Computed values

MoSeS [P-3m1]
functional: r2SCAN+rVV10
calculated VBM–CBM gap: 0.83 eV
observed: MoSeS (P3m1): band gap 1.96 eV (film, 1 layer, 13 K, scanning tunnelling spectroscopy)

triclinic Mg5Zn11O(OH)15F15 [No. 1]
functional: r2SCAN meta-GGA
STH binding energy: 1.22 eV
self-trapped hole level depth: 2.33 eV

orthorhombic Al2CO [No. 33]
functional: the study of doping limits (r2SCAN, against HSE06's band edges)
p-type doping limit above the VBM: 1.16 eV
E_CBM − E_pin for n-type doping: 0.95 eV

trigonal Ca12Bi8Sc11NbS16 [No. 164], (01-12) face
functional: r2SCAN meta-GGA
r2SCAN energy change on adsorption of H2 without dissociation: -0.29 eV

orthorhombic Ac3Cu4Si4 [No. 71], (001) face
functional: r2SCAN meta-GGA
WF: 2.33 eV

Cs2AgInCl6 double perovskite [No. 225]
functional: DD-r2SCANH with spin-orbit coupling
calculated VBM–CBM gap: 3.79 eV

rhombohedral CsYS2 [No. 166], gap: HSE06, wavelength: 589, thickness: 500
functional: r2SCAN+rVV10
calculated Kane parameter E_p for the transition across the lowest direct bandgap: 1.28 eV

RbGa2Ge [I4/mmm]
functional: r2SCAN+rVV10
shear modulus: 10 GPa
Young modulus: 27 GPa

monoclinic CsGd2AlTa2O10 [No. 14]
functional: HSE06 hybrid DFT
calculated VBM–CBM gap: 4.91 eV

eta-carbide W6Fe6C
functional: r2SCAN meta-GGA
average volume per atom: 12.9 Å³ per atom
observed: volume 12.56 Å³/atom (diffraction)

monoclinic CaV2O6 [No. 12]
functional: r2SCAN+rVV10
average volume per atom: 13.4 Å³ per atom

rhombohedral ZnBe2N2 [No. 166]
functional: HSE06 hybrid DFT
calculated lowest direct bandgap: 2.88 eV